First-principles data

| crystal | symmetry | case | functional | remark | result | experiment |
|---|---|---|---|---|---|---|
| As2 Ca1 Pd2 | No. 139 | - | rSCAN | - | mean density of states in a window of roughly ±0.2 eV centred on E_F 0.369 states/eV per atom | - |
| Eu1 O6 Ta2 | No. 123 | biaxially strained by -0.8% in the (001) plane | DFT (PBE) | - | net magnetic moment μ 0.76 μB per atom | - |
| carborundum | No. 194 | - | DFT (PBE) | - | mean density of states in a window of roughly ±0.2 eV centred on E_F 0.103 states/eV per atom | - |
| titanium(IV) selenide | No. 137 | - | PET-MAD-S 1.6 (machine-learned potential) | - | mean atomic volume 21.9 Å3/atom | TiSe2 (P-3m1): volume 21.80 Å³/atom (diffraction) |
| Cu2CdSnTe4 | I-42m | -1.2% biaxial strain in the (001) plane | PET-OMAD-S (machine-learned potential) | - | mean atomic volume 29.3 Å3/atom | - |
| Co2 Mn1 Ru1 Si2 | No. 164 | - | DFT-LDA | doubtful: it includes the strain energy of another functional's geometry | heat of formation -0.47 eV per atom | - |
| α-dititanium trioxide | - | under uniaxial strain of -0.5% in the [112̄0] direction | DFT (PBE) | - | mean atomic volume 10.5 Å3/atom | unstrained Ti2O3 (R-3c): volume 10.44 Å³/atom (diffraction) |
| perovskite-type rubidium niobate | No. 38 | under uniaxial strain of -1.2% in the [001] direction | AM05 | - | theoretical bandgap 2.07 eV | - |
| C6 Si5 Sn1 | No. 146 | under uniaxial strain of -0.75% in the [11̄00] direction | GFN1-xTB (tight binding) | - | energy difference ΔE with respect to the unstrained lattice 0.654 meV per atom; axial stress under uniaxial loading (tensile positive) -2.418 GPa | - |
| Hf2 O8 Si1 Zr1 | No. 38 | same cell size and shape as Hf₂ZrTiO₈ | mBJ | - | hole effective mass (harmonic mean over directions) 3.342 m0 | - |
| ordered Ge₁.₅Si₁.₅N₄ | No. 6 | biaxially strained by -1.5% in the (001) plane | HSE06@PBE | - | theoretical smallest valence-to-conduction band gap at the same k-point 5.074 eV | - |
| Ir1 Mo1 Pt1 W1 | No. 25 | under uniaxial strain of -2% in the [001] direction | MACE-MPA-0 (machine-learned potential) | - | mean atomic volume 15.0 Å3/atom | - |
| Ba2 Hf1 Se6 Sn1 | No. 123 | external pressure of 2.5 GPa | DFT (PBEsol) | - | mean density of states in a window of roughly ±0.2 eV centred on E_F 0.330 states/eV per atom | - |
| Co2Si | Fm-3m | spins ferromagnetic | DFT-LDA | - | largest local spin magnetic moment μ_spin 0.236 μB | - |
| CdNi2O4 | Fd-3m | +1.5% biaxial strain in the (110) plane | DFT-LDA | - | mean density of states in a window of roughly ±0.4 eV centred on E_F 0.595 states/eV per atom; spin polarization around the Fermi energy 54.80 %; largest local spin magnetic moment μ_spin 0.703 μB | - |
| B1 Ga1 Sb2 | No. 156 | - | DFT (PBEsol) | - | mean density of states in a window of roughly ±0.2 eV centred on E_F 0.105 states/eV per atom | - |
| LiSbHf2O6 | I-42m | - | DFT (PBEsol) | - | hole effective mass (harmonic mean over directions) 1.392 m0 | - |
| PtFe3 | P4/mmm | on the lattice of MnFe3 | DFT (PBE) | - | net magnetic moment μ 1.70 μB per atom | unstrained PtFe3 (Cu3Au type, Pm-3m): saturation moment per atom 2.24 μB (0 K, ordered state) |
| PbPTe3 | - | sheet | BLYP | - | heat of formation -0.14 eV per atom | - |
| Mg2SnSiN4 | C2 | +2.4% biaxial strain in the (001) plane | PBE0@PBE | - | theoretical bandgap 3.81 eV | - |
| Ag1 Au1 Br2 | No. 160 | - | DFT (PBEsol) | - | heat of formation -0.13 eV per atom | - |
| cubic caesium lead bromide | - | +0.75% shear, axes [001] and [110] | DFT (PBEsol) | - | m_e* 0.19 m0 | - |
| Ge1 Li2 Pb1 S4 | No. 121 | - | PET-OMat-S (machine-learned potential) | - | mean atomic volume 21.4 Å3/atom | - |
| calcium difluoride | No. 58 | - | PBEsol0 | - | theoretical smallest valence-to-conduction band gap at the same k-point 9.697 eV | CaF2 (Fm-3m): smallest direct gap 12.1 eV (far-UV reflectance) |
| ordered Sn₀.₅Ge₀.₅Te | - | nanosheet | revPBE | - | hole effective mass (harmonic mean over directions) 0.086 m0 | - |
| Hg6 S3 Se1 Te2 | No. 157 | - | PET-OMAD-S (machine-learned potential) | - | bulk modulus B_0 48 GPa | - |
| Nb1 Ta2 W3 | No. 35 | - | LAK | - | mean density of states in a window of roughly ±0.2 eV centred on E_F 0.706 states/eV per atom | - |
| Br1 In2 P1 | No. 187 | external pressure of 1 GPa | HSE06@PBE | - | theoretical smallest valence-to-conduction band gap at the same k-point 0.752 eV | - |
| aluminium monoxycarbide | No. 160 | - | SevenNet-l3i5 (machine-learned potential) | without LO-TO splitting | top zone-centre optical mode 772 cm⁻¹ | - |
| Mo3 N4 Nb1 | No. 164 | - | DFT (PBEsol) | - | mean density of states in a window of roughly ±0.4 eV centred on E_F 0.450 states/eV per atom | - |
| Na2V2O3S3 | R3m | - | DFT (r2SCAN) | - | heat of formation -1.53 eV per atom | - |
| C14 HfFe2 | P63/mmc | at 10 GPa | LDA (VWN) | - | mean density of states in a window of roughly ±0.4 eV centred on E_F 1.190 states/eV per atom; spin polarization around the Fermi energy -10.03 %; largest local spin magnetic moment μ_spin 1.298 μB | - |